crystal  symmetry  system  method  remark  result  expt.
InGa4PSb4  R3m  -  DFT (PBEsol)  -  a-axis length 4.288 angstrom; length of lattice vector c 52.74 angstrom; mass per unit volume 5.407 g/cm³; nearest-neighbor distance averaged over all atoms 2.604 angstrom; shortest In–neighbor distance in the first coordination shell 2.537 angstrom; longest center-to-vertex distance in the In coordination polyhedron 2.737 angstrom  -
Ni<sub>5</sub>PdGeSi<sub>5</sub>  Pmm2, No. 25  -  DFT (PBEsol)  -  a-axis length 3.104 angstrom; cell parameter along the b axis 3.262 angstrom; length of lattice vector c 14.26 angstrom; mass per unit volume 7.047 g/cm³; nearest-neighbor distance averaged over all atoms 2.318 angstrom  -
TaHfSe<sub>2</sub>Te<sub>2</sub>  -  two-dimensional structure  DFT (PBEsol)  -  a-axis length 3.647 angstrom; cell parameter along the b axis 6.330 angstrom; nearest-neighbor distance averaged over all atoms 2.668 angstrom; vertical distance between the top and bottom atoms 3.449 angstrom  -
Bi2FeAlO6  No. 25  -1% (001) biaxial strain  rev-vdW-DF2  not the ground state  a-axis length 3.651 angstrom; cell parameter along the b axis 7.291 angstrom; length of lattice vector c 4.762 angstrom; mass per unit volume 7.818 g/cm³; nearest-neighbor distance averaged over all atoms 1.942 angstrom; shortest Bi–neighbor distance in the first coordination shell 2.300 angstrom  -
w-BAs  -  -2% biaxial strain in the (0001) plane  DFT (PBE)  -  a-axis length 3.321 angstrom; length of lattice vector c 5.625 angstrom; mass per unit volume 5.298 g/cm³; nearest-neighbor distance averaged over all atoms 2.048 angstrom; shortest B–neighbor distance in the first coordination shell 2.048 angstrom; longest center-to-vertex distance in the B coordination polyhedron 2.093 angstrom  unstrained BAs (F-43m): density 5.22 g/cm³
NbTa<sub>2</sub>VN<sub>4</sub>  P3m1, No. 156  at 4.5 GPa  DFT (r2SCAN)  -  a-axis length 3.095 angstrom; length of lattice vector c 11.73 angstrom; mass per unit volume 9.582 g/cm³; nearest-neighbor distance averaged over all atoms 1.926 angstrom; shortest Nb–neighbor distance in the first coordination shell 1.973 angstrom; longest center-to-vertex distance in the Nb coordination polyhedron 2.107 angstrom  -
Fe<sub>4</sub>Nb<sub>5</sub>Si<sub>4</sub>  I4/m, No. 87  -  DFT (PBE)  -  a-axis length 10.10 angstrom; length of lattice vector c 3.572 angstrom  -
Gd2CuO4  I4/mmm  +1.5% biaxial strain in the (001) plane  DFT (PBE)  -  a-axis length 3.971 angstrom; length of lattice vector c 11.88 angstrom; mass per unit volume 7.833 g/cm³; nearest-neighbor distance averaged over all atoms 2.168 angstrom; shortest Cu–neighbor distance in the first coordination shell 1.985 angstrom; longest center-to-vertex distance in the Cu coordination polyhedron 1.985 angstrom  unstrained Gd2CuO4 (I4/mmm): a = 3.892, c = 11.878 Å (diffraction)